- Al3AsBi2 [P3m1]: PBEsol B0 50 GPa
- PbCdSSe [Pmm2]: PBE (remark: doubtful) DOS near EF (about ±0.2 eV) 0.048 states/eV per atom
- tetradymite-type Sb2SeTe2 [R-3m], under biaxial strain of +0.75% in the (0001) plane: PBE+D3(BJ) (remark: without LO-TO splitting) highest-frequency Γ mode without LO–TO splitting 177 1/cm; vs lab value: unstrained Sb2SeTe2 (rhombohedral tetradymite-type, R-3m): highest zone-centre phonon 168 cm⁻¹ (300 K, polarised micro-Raman)
- Ba2LaIrO6 [R-3], under biaxial strain of -2.4% in the (0001) plane: rSCAN net spin moment 0.2 μ_B/atom
- 1T-SnSSe: PBE+D3(BJ) heat of formation -0.5 eV/atom
- WVS4, 2D sheet, strained +2.4% along both in-plane axes: PBEsol lowest zone-centre optic mode frequency (negative when imaginary) 141.9 1/cm
- Al4TeSeS2 [P3m1]: PET-MAD-S 1.6+D3(BJ) (machine-learned potential) atomic volume 25 Å3/atom
- Ga3Al2As5 [R3m]: GFN1-xTB (tight binding) atomic volume 23 Å3/atom
- BaSrZrTiO6 [Pmm2]: HSE06 calculated Eg 4.0 eV
- RbCl (rubidium chloride) [Pm-3m], +1.2% strain applied along the [110] axis: PBEsol (remark: without LO-TO splitting) highest-frequency Γ mode without LO–TO splitting 106 1/cm; vs lab value: RbCl (Fm-3m): highest zone-centre phonon 118 cm⁻¹ (film, far-infrared transmission)
- ordered Sn0.5Ge0.2Si0.3 [R3m]: PET-MAD-S 1.6 (machine-learned potential) (remark: without LO-TO splitting) highest-frequency Γ mode without LO–TO splitting 443 1/cm
- SnCdO2 [P4mm], at 4 GPa: PBE+D3(BJ) (remark: doubtful: the gap is so narrow that the bands may be inverted) CBM effective mass 0.33 mₑ
- Al2NP [P3m1], +6.75% [0001]/[1-100] shear strain: LDA lowest zone-centre optic mode frequency (negative when imaginary) 146.6 1/cm
- Ti2Zr2MoC5 [R3m], +3% biaxial strain in the (0001) plane: PBEsol atomic volume 11 Å3/atom
- Ta2NbSi6 [C222], -1.2% uniaxial strain along [010]: PBEsol atomic volume 14 Å3/atom
- Mg3H4O5 [P-3m1], +1% strain applied along the [1-100] axis: SevenNet-l3i5+D3(BJ) (machine-learned potential) atomic volume 8 Å3/atom
- B2 CuZr: PET-OMat-S (machine-learned potential) (remark: without LO-TO splitting) highest-frequency Γ mode without LO–TO splitting 156 1/cm
- Na2H4NiSe2O10 [P-1]: r2SCAN0 net spin moment 0.1 μ_B/atom
- SnHg3Se2Te2 [C2/m]: MACE-MPA-0 (machine-learned potential) (remark: without LO-TO splitting) highest-frequency Γ mode without LO–TO splitting 155 1/cm
- BaCaNb2O6 [P4/mmm], under biaxial strain of -0.75% in the (110) plane: PET-OMat-S (machine-learned potential) atomic volume 14 Å3/atom
- rock-salt sodium iodide: r2SCAN+D3(BJ)-ATM (remark: without LO-TO splitting) highest-frequency Γ mode without LO–TO splitting 125 1/cm; vs lab value: NaI (Fm-3m): highest zone-centre phonon 115 cm⁻¹ (film, far-infrared transmission)
- w-boron nitride: PET-MAD-S 1.6 (machine-learned potential) c44 317.2 GPa, Poisson's ratio (Hill) 0.115, Vickers hardness predicted by an empirical model 56.92 GPa, speed of sound (longitudinal, polycrystalline) 15.74 km/s, transverse elastic wave velocity in the polycrystal 10.38 km/s, θD from the mean sound velocity 1873 K; vs lab value: Knoop hardness 33.3 GPa (Knoop microhardness), longitudinal speed of sound 16000 m/s (wurtzite, orientational average, inelastic X-ray scattering), transverse speed of sound 11450 m/s (wurtzite, orientational average, inelastic X-ray scattering), Debye temperature 1400 K (wurtzite, 300 K); BN (cubic, F-43m): Poisson's ratio 0.15
- TiTa2Ge2Si4 [C2]: MACE-MPA-0 (machine-learned potential) lowest zone-centre optic mode frequency (negative when imaginary) 112.8 1/cm
- SnO (tin monoxide) [Pmn21], +1.8% [001]/[100] shear strain: r2SCAN+D3(BJ) calculated Eg 1.6 eV; vs lab value: unstrained SnO (P4/nmm): band gap 0.7 eV (indirect, approximate)